Computed values

crystal, space group, system, functional, remark, result, measured
trigonal PdAg2Mg6, "P-3m1, No. 164", -, HSE06, -, computed electronic band gap 0.00 eV, -
Hf3Sn2S5Se5, P3m1, -, r2SCAN+D3(BJ), -, lowest zone-center optical phonon frequency (negative if imaginary) 11.85 cm^-1, -
rhombohedral CaNa2GeCl6, "R3, No. 146", -, HSE06, -, computed lowest direct band-gap energy E_dir 5.088 eV, -
Ba2PbF6, Immm, -, r2SCAN+SOC, -, effective mass of electrons 1.42 mₑ, -
K2CdSiSe4, I-42m, on the lattice of Ag2CdSiSe4, HSEsol, -, computed lowest direct band-gap energy E_dir 2.681 eV, -
trigonal GaIn2N3, "P-3m1, No. 164", -1.5% uniaxial strain along [0001], r2SCAN, without LO-TO splitting, highest phonon wavenumber at q = 0 (without LO–TO splitting) 593 cm^-1, -
tetragonal Sn3CdSe4, "P4/mmm, No. 123", +3% shear strain between [100] and [001], r2SCAN, -, lowest zone-center optical phonon frequency (negative if imaginary) -41.73 cm^-1, -
La3AlO, Pm-3m, -, PBEsol, -, incompressibility 74 GPa, -
monoclinic BiAu2In, "Pm, No. 6", at 8 GPa, r2SCAN, -, density of electronic states g(E) within roughly 0.2 eV on either side of the Fermi level 0.345 states/eV per atom; average vF 10.62 10⁵ m/s, -
SiBiTe3, R-3, -, HSE06+D3(BJ), -, computed lowest direct band-gap energy E_dir 1.047 eV; hole effective mass mh* harmonically averaged over directions 0.269 mₑ; Voigt–Reuss–Hill shear modulus 19.09 GPa; polycrystalline Young's modulus (Hill) 47.71 GPa; elastic constant C11 72.82 GPa; elastic constant C12 20.82 GPa, band gap = 0.25 eV (infrared absorption edge)
orthorhombic Li2CsCl3, "Immm, No. 71", -, r2SCAN0+SOC, -, average volume per atom 24.1 Å³ per atom, -
hexagonal Sb2Te, -, +1% biaxial strain in the (0001) plane, BEEF-vdW, without LO-TO splitting, highest phonon wavenumber at q = 0 (without LO–TO splitting) 165 cm^-1, "Sb2Te (P-3m1): highest zone-centre phonon = 162 cm⁻¹ (film, Raman at room temperature)"
tetragonal SnZn2GeN4, "I-4, No. 82", -, LDA, -, effective mass of electrons 0.10 mₑ, -
scheelite-type HfGeO4, -, "+2.4% uniaxial strain along [100], other dimensions held", r2SCAN, doubtful: two programs disagree under PBEsol, strain energy Es 7.956 meV/atom, -
CuAgIn2S2Se2, P1, -, WC, doubtful: it includes the strain energy of another functional's geometry, AgInSSe–CuInSSe mixing energy (Cc endmembers as reference) 3.299 meV/atom, -
cubic Ga3Ge, "Fm-3m, No. 225", -, HSE03, "doubtful: the k-mesh, or the interpolation on it, may be too coarse", density of electronic states g(E) within roughly 0.2 eV on either side of the Fermi level 0.510 states/eV per atom; average vF 9.031 10⁵ m/s, -
hexagonal Cu6PdGe, "P-6m2, No. 187", -, PBEsol, -, elastic constant C33 266.1 GPa; elastic constant C44 44.49 GPa; Poisson's ratio (Voigt–Reuss–Hill average) 0.360; aggregate compressional wave velocity VP 4.923 km s⁻¹; polycrystalline shear wave velocity 2.303 km s⁻¹; elastic-constant Debye temperature TD 335.3 K, -
delafossite InAgO2, -, -1% uniaxial strain along [11-20], rSCAN, -, strain energy Es 0.765 meV/atom; uniaxial stress σ (positive in tension) -1.435 GPa, -
monoclinic AuAg2Pd6Mg3, "C2/m, No. 12", -, r2SCAN+D3(BJ), -, average volume per atom 15.5 Å³ per atom, -
rhombohedral Ga2In5P3Sb4, "R3m, No. 160", -, PBEsol, "doubtful; metallic, and in good metals electrons carry most of the heat; the lattice part leaves out scattering by electrons, so may be too high", lattice contribution to the thermal conductivity normal to the c axis at 300 K 4.265 W/mK, -
orthorhombic Zn2CdSe3, "Imm2, No. 44", -, PBEsol, without LO-TO splitting, highest phonon wavenumber at q = 0 (without LO–TO splitting) 219 cm^-1, -
antiperovskite Co4N, -, -, r2SCAN, -, density of electronic states g(E) within roughly 0.2 eV on either side of the Fermi level 0.974 states/eV per atom; spin polarization near the Fermi level -79.85 %; maximum local spin moment 2.099 μB, "Co4N (Pm-3m): ordered moment = 1.43 μB (film, for Co, 300 K, XMCD)"
tetragonal Bi2Na2O2SSe, "P4mm, No. 99", -, r2SCAN+D3(BJ), -, hole effective mass mh* harmonically averaged over directions 0.875 mₑ, -
chalcopyrite GaAgSe2, "I-42d, No. 122", "+2.4% uniaxial strain along [110], other dimensions held", DD-r2SCANH, -, computed electronic band gap 1.51 eV, "unstrained GaAgSe2 (chalcopyrite, I-42d): band gap = 1.8 eV (298 K, direct)"
trigonal Zn2Be4S3Se3, "P3m1, No. 156", -, r2SCAN, -, effective mass of electrons 0.42 mₑ, -
tetragonal MoN, "I4/mmm, No. 139", on the lattice of CrN, SevenNet-l3i5 (machine-learned potential), -, maximum zone-centre phonon frequency ω_max of the modelled cell 686.4 cm^-1, -
rhombohedral NbKO3, -, +3% shear strain between [11-20] and [1-100], WC, -, computed lowest direct band-gap energy E_dir 3.068 eV, -
Zn6S3SeTe2, P3m1, -, GW (G0W0 from r2SCAN), -, computed lowest direct band-gap energy E_dir 1.432 eV, -
Si3GeSn2, I-4m2, +2% biaxial strain in the (001) plane, PET-OMat-S (machine-learned potential), -, strain energy Es 6.307 meV/atom; mean in-plane normal stress in the tension-positive convention 1.903 GPa, -
tetragonal InLa2Si, "P4/mmm, No. 123", on the lattice of La2InGa, v2-sregTM, doubtful, average vF 2.819 10⁵ m/s, -
Zr2N, P42/mnm, -, RPA@r2SCAN, doubtful: it includes the strain energy of another functional's geometry, ΔEf -1.30 eV per atom, -
orthorhombic AgScBaTe2Se, "Cmcm, No. 63", -, PBEsol, -, aggregate compressional wave velocity VP 3.613 km s⁻¹; polycrystalline shear wave velocity 2.043 km s⁻¹; elastic-constant Debye temperature TD 224.2 K, -